First-principles data

| crystal | space group | case | theory | remark | result | expt. |
|---|---|---|---|---|---|---|
| Cd2MnDy4Li | No. 166 | - | PBE | - | total magnetic moment per atom 2.74 μB per atom | - |
| alpha-Ga2O3 | - | uniaxial strain ∥ [11-20]: +1.2% | vdW-DF-cx | - | CBM effective mass 0.22 mₑ | Ga2O3 (alpha (corundum, rhombohedral), R-3c): electron mass 0.297 m_e (film, in the basal plane, infrared ellipsometry) |
| GaAgSSe | No. 156 | - | PBE+D3(BJ) | - | cell volume per atom 24.2 Å³ per atom | - |
| Al2BiLaO6 | No. 155 | - | HSE06 | - | calculated E_gap 3.69 eV | - |
| Al2GaScSe6 | No. 146 | - | PBEsol | - | CBM effective mass 0.36 mₑ | - |
| PbZrSr2O6 | No. 123 | lattice parameters set to Ba2ZrPbO6 values | rSCAN | - | calculated lowest direct band-gap energy E_dir 1.921 eV | - |
| RuMoV2 | No. 225 | pressure: 4.5 GPa | r2SCAN | - | cell volume per atom 13.6 Å³ per atom | - |
| SnTaO4 | No. 65 | pressure: 3 GPa | SevenNet-0 (machine-learned potential) | - | cell volume per atom 12.9 Å³ per atom | - |
| Li2TeO3 | No. 35 | - | r2SCAN+D3(BJ) | - | direction-averaged hole mass m_h (harmonic mean) 1.268 mₑ | - |
| ordered YSc2.5Ga0.5N4 | No. 123 | - | PBEsol | - | cell length a 4.588 Å; c-axis length 8.996 Å; theoretical density 5.124 g cm⁻³; average nearest-neighbor distance ⟨d_NN⟩ 2.213 Å | - |
| ordered Mg0.5Zn0.5F2 | No. 65 | - | PBE | without LO-TO splitting | maximum zone-center phonon frequency (no LO-TO splitting) 491 cm-1 | - |
| CrVH | No. 8 | +1.5% isotropic strain within the (001) plane | PBE | - | electronic density of states near the Fermi level (within about 0.2 eV) 0.615 states/eV per atom; mean Fermi velocity ⟨v_F⟩ 2.913 10⁵ m/s; strain energy per atom 3.501 meV per atom; mean in-plane stress (negative in compression) 4.364 GPa | - |
| w-BN | P63mc | +2.4% biaxial strain in the (0001) plane, other dimensions held | PBE | - | average nearest-neighbor distance ⟨d_NN⟩ 1.583 Å; minimum distance from N to its nearest neighbors 1.583 Å; longest N bond length in the first coordination shell 1.599 Å | - |
| SnSi2O6 | C2 | - | PBEsol | - | calculated lowest direct band-gap energy E_dir 3.546 eV | - |
| NiRuTi2Si2 | No. 11 | - | r2SCAN | - | E_f -0.85 eV/atom | - |
| Zn6SSe5 | No. 12 | - | PET-OMat-S (machine-learned potential) | - | cell volume per atom 19.1 Å³ per atom | - |